B2 ScRh by DFT-r2SCAN => net magnetic moment 0.00 μB/atom
KNaCaSn (P4/nmm) by DFT-r2SCAN => density 2.93 g/cm³, energy above competing phases -4 meV/atom, cohesive energy 2.22 eV/atom
Mo2Cl3F3 (Cmcm) by r2SCAN+rVV10 => largest atomic moment 1.24 μB, magnetisation 0.00 T, lead of parallel spins over the best other order -263 meV per magnetic atom
Mn3OsN (Pm-3m) by DFT-r2SCAN => formation energy -0.23 eV/atom
SiH2S3 (Cmc21) by r2SCANh => calculated band gap 4.28 eV
KBiO2 (P2/c) by DFT-r2SCAN => formation energy -1.43 eV/atom
CaSn(BO3)2 (R-3) by DFT-PBE => density 4.03 g/cm³, energy above competing phases -16 meV/atom, cohesive energy 6.04 eV/atom; vs observed: density = 4.2 g/cm³ (nordenskiöldine)
Th4Ir5Pd3 (Pmmm) by DFT-r2SCAN => density 15.10 g/cm³, energy above competing phases 72 meV/atom, cohesive energy 6.83 eV/atom, states at Fermi level 0.45 per eV per atom
Ni2TaGa (Fm-3m) by r2SCAN+rVV10 => volume 12.9 Å³/atom; vs observed: volume = 13.05 Å³/atom (diffraction)
strontium tetraborate (Cm) by DFT-r2SCAN => volume 8.9 Å³/atom; vs observed: SrB4O7 (Pmn21): volume = 8.37 Å³/atom (diffraction)
LaIr3B2 (P6/mmm) by DFT-PBEsol => net magnetic moment 0.00 μB/atom
Pr6Fe13Ge (I4/mcm) by DFT-r2SCAN => formation energy -0.08 eV/atom
zirconium monobromide (R3m) by DFT-PBE => net magnetic moment 0.12 μB/atom
NiPtGe (P-62m) by DFT-r2SCAN => density 13.35 g/cm³, energy above competing phases 29 meV/atom, cohesive energy 5.08 eV/atom, states at Fermi level 0.25 per eV per atom
AgCrO2(SO4) (P21/m) by r2SCAN+U => net magnetic moment 0.00 μB/atom
NaRhO3 (Pnma) by DFT-r2SCAN => largest atomic moment 0.83 μB, magnetisation 0.44 T, size of the spin polarisation at Fermi level 100 %, lead of parallel spins over the best other order 27 meV per magnetic atom
orthorhombic CaMoO3 by r2SCAN+U => formation energy -2.64 eV/atom; vs observed: formation enthalpy = -296 kcal/mol (298 K)
RhVO4 (I41md) by DFT-HSE06 => calculated least direct gap 1.38 eV
lanthanum oxytelluride (P-3m1) by r2SCAN+rVV10 => formation energy -3.23 eV/atom
YAuTe2 (C2/m) by DFT-HSE06 => calculated least direct gap 2.04 eV
PON (Pca21) by r2SCAN+D4 => formation energy -1.09 eV/atom; vs observed: PON (alloy, I-42d): formation enthalpy = -371.7 kJ/mol (298 K, high-temperature solution calorimetry in sodium molybdate melt)
GdPtCu2Zn2 (C2221) by r2SCAN+rVV10 => density 11.35 g/cm³, energy above competing phases 27 meV/atom, cohesive energy 4.18 eV/atom, states at Fermi level 0.38 per eV per atom
epsilon-FeO(OH) (Pmn21) by DFT-r2SCAN => density 4.46 g/cm³, energy above competing phases 7 meV/atom, cohesive energy 4.61 eV/atom; vs observed: FeO(OH) (α, goethite, Pnma): density = 4.2 g/cm³
YBiSe3 (Pnma) by DFT (LDA) => density 7.16 g/cm³